DFT results

* NaAlGe [P4/nmm, tetragonal]: BEEF-vdW lattice parameter a 4.176 Å, unit cell dimension c 7.446 Å [measured: a = 4.164, c = 7.427 Å (diffraction)]
* Ca10Ge16B6O51 [Pba2]: rVV10 lattice parameter a 15.300 Å, lattice parameter b 26.679 Å, unit cell dimension c 4.781 Å
* pyrophanite (MnTiO3) [R-3]: r2SCAN meta-GGA lattice parameter a 5.116 Å, unit cell dimension c 14.216 Å [measured: a = 5.14, c = 14.36 Å (E2_2 (ilmenite type))]
* NaAsS2 [P21/c, monoclinic]: r²SCANh lattice parameter a 5.856 Å, lattice parameter b 11.523 Å, unit cell dimension c 5.597 Å, beta 90.74 °